{"compound": "NaMo2O4", "space_group": "I41/amd", "method": "MS2", "largest local spin magnetic moment μ_spin [μB]": 1.614}
{"compound": "Sn3GeSi2N8", "space_group": "Pm", "system": "+0.75% uniaxial strain along [010]", "method": "PET-OMat-S (machine-learned potential)", "strain energy per atom [meV atom⁻¹]": 0.742, "longitudinal stress in uniaxial tension (+) or compression (−) [GPa]": 2.190}
{"compound": "EuGeN2", "space_group": "P3m1, No. 156", "system": "+1% biaxial strain in the (0001) plane", "method": "PET-OMat-S (machine-learned potential)", "mean atomic volume [Å³/atom]": 16.4}
{"compound": "B13Si2", "space_group": "R-3m, No. 166", "method": "PBE", "DOS near EF (about ±0.4 eV) [states/eV per atom]": 0.134, "polycrystalline shear modulus in the Voigt-Reuss-Hill approximation [GPa]": 113.7, "Hill Young's modulus EH [GPa]": 273.1, "C11 [GPa]": 380.6, "C12 [GPa]": 120.5, "C13 [GPa]": 27.64}
{"compound": "cubic trivanadium silicide", "method": "LDA", "mean atomic volume [Å³/atom]": 12.3, "observed": "volume 13.15 Å³/atom (diffraction)"}
{"compound": "Ge4SSe2Te", "space_group": "Pm, No. 6", "system": "+1% uniaxial strain along [100]", "method": "PBE0@PBE", "theoretical direct gap Eg,dir [eV]": 1.821}
{"compound": "ordered PbS0.5Se0.5", "space_group": "R-3m, No. 166", "system": "at 2 GPa", "method": "LDA", "mean atomic volume [Å³/atom]": 25.0}
{"compound": "ZrTaSe2Te2", "space_group": "Cm", "method": "PET-OMat-S (machine-learned potential)", "remark": "doubtful: it includes the strain energy of another functional's geometry", "enthalpy of formation [eV atom⁻¹]": -0.77}
{"compound": "In2AlAs3", "space_group": "P3m1, No. 156", "method": "GW (G0W0 from PBE)", "theoretical direct gap Eg,dir [eV]": 0.838}
{"compound": "rock-salt titanium mononitride", "system": "+1% uniaxial strain along [111]", "method": "PET-OMAD-S (machine-learned potential)", "mean atomic volume [Å³/atom]": 9.3, "observed": "unstrained TiN (Fm-3m): volume 9.51 Å³/atom (diffraction)"}
{"compound": "CoCuSi2", "space_group": "Pmc21, No. 26", "system": "+2% biaxial strain in the (001) plane", "method": "PBE", "DOS near EF (about ±0.2 eV) [states/eV per atom]": 0.323}
{"compound": "Zr2Fe", "space_group": "I4/mcm, No. 140", "system": "+0.5% uniaxial strain along [100]", "method": "r2SCAN", "mean atomic volume [Å³/atom]": 18.6, "observed": "unstrained Zr2Fe (I4/mcm): volume 19.01 Å³/atom (diffraction)"}